Crystal; Space group; Case; Functional; Computed bandgap [eV]; observed
indium aluminum nitride (InAlN2); P3m1, No. 156; biaxial ε_∥ = +3%, (0001) plane; HSE06@PBE; 1.8; Al0.5In0.5N (alloy, wurtzite, P63mc): optical gap 2.56 eV (film, sputtered on sapphire, degenerate n-type 10^20-10^21 cm-3, Burstein-Moss shifted)
barium zirconium tin oxide (Ba2ZrSnO6); Fm-3m, No. 225; 6 GPa; HSE06; 6.3; BaZr0.5Sn0.5O3 (alloy, Pm-3m) at ambient pressure: band gap 4.2 eV (UV-vis diffuse reflectance at room temperature)
magnesium cadmium zinc oxide (MgCdZn4O6); P3m1, No. 156; +1.5% strain applied along the [1-100] axis; HSE06@PBE; 1.8; -
aluminum gallium nitride (AlGa3N4); Cm, No. 8; -; PBE0@PBE; 4.6; Al0.25Ga0.75N (alloy): optical gap 4.2 eV (film, nanostructure, 10 K, approximate absorption edge, waveguide layer in GaN quantum dot heterostructure, photoluminescence excitation)
barium lanthanum tantalum oxide (Ba2LaTaO6); R-3, No. 148; -; r2SCAN; 4.1; -
YAlO3; R3c; on the lattice of ScAlO3; r2SCAN+rVV10; 5.7; -
strontium hafnium ruthenium oxide (Sr2HfRuO6); P4/mbm, No. 127; biaxial ε_∥ = +2%, (001) plane; LDA; 0.0; -
Y2ScAlN4; R-3m; +1.5% biaxial strain in the (10-10) plane, other dimensions held; HSE06; 1.4; -
potassium tantalum niobium oxide (K3TaNb2O9); Cm, No. 8; biaxial ε_∥ = -2%, (100) plane; HSE06@PBE; 3.8; -
lanthanum manganese vanadium oxide (La2MnVO6); R-3, No. 148; -; PBE; 0.0; -
SrCa3Zn2N4; Amm2; +1.5% biaxial strain in the (001) plane; HSE06@PBE; 1.8; -
Ga4PAs3; R3m, No. 160; -; GW (G₀W₀@PBE); 1.3; Ga4PAs3 (alloy, F-43m): band gap 1.72 eV (film, photoluminescence)